Computed values

formula  space group  experiment  functional  rigidity modulus [GPa]  elastic modulus (E) [GPa]
cubic silicon nitride  -  shear modulus = 148 GPa (γ, spinel, nanoindentation), Young's modulus = 583.8 GPa (cubic spinel (gamma), ceramic, Brillouin scattering)  r2SCAN meta-GGA  274  640
CuGaHf  P63/mmc, No. 194  -  r2SCAN+rVV10  83  209